Calculated properties

MoW2 (space group P-3m1) by DFT-PBEsol → volume 15.6 Å3/atom
rock salt barium selenide by DFT (LDA) → volume 34.2 Å3/atom; vs experiment: volume = 35.94 Å³/atom (diffraction)
Si (silicon), at 4.5 GPa by SCC-DFTB (tight binding) → volume 19.5 Å3/atom; vs experiment: Si (Fd-3m) at ambient pressure: volume = 20.02 Å³/atom (diffraction)
SiO2 (space group I41/amd) by AM05 → volume 8.7 Å3/atom; vs experiment: SiO2 (P3221): volume = 12.58 Å³/atom (298 K, diffraction)
zinc blende SiGe (space group F-43m) by MS2 → volume 21.4 Å3/atom
trigonal TaZr2C2N (space group P-3m1) by DFT (LDA) → volume 11.6 Å3/atom
4H-silver, -1.5% biaxial strain in the (0001) plane by DFT-PBEsol → volume 16.3 Å3/atom; vs experiment: unstrained Ag (P63/mmc): volume = 18.04 Å³/atom (diffraction)
orthorhombic GeSi3 (space group Fmm2), +1% uniaxial strain along [100] by Tersoff (force field) → volume 22.0 Å3/atom
HfZrN2 (space group P-6m2) by DFT-r2SCAN → volume 11.8 Å3/atom
calcite-type gallium borate by vdW-DF-cx → volume 8.8 Å3/atom; vs experiment: volume = 8.53 Å³/atom (100 K, diffraction)
barium-I, +1.2% uniaxial strain along [111] by PET-MAD-S 1.6 (machine-learned potential) → volume 63.7 Å3/atom; vs experiment: unstrained Ba (Im-3m): volume = 63.44 Å³/atom (300 K, diffraction)
B2 AgMg by WC → volume 17.9 Å3/atom; vs experiment: volume = 16.85 Å³/atom (diffraction)
tetragonal VTaN (space group P4/nmm) by DFT-r2SCAN → volume 11.5 Å3/atom
cubic SnAuLi2 (space group F-43m) by DFT-PBEsol → volume 16.7 Å3/atom; vs experiment: volume = 16.68 Å³/atom (diffraction)
tetragonal NiIn2 (space group I4/mcm) by MACE-MPA-0 (machine-learned potential) → volume 18.9 Å3/atom
LT-PtTiGe by DFT-PBEsol → volume 17.3 Å3/atom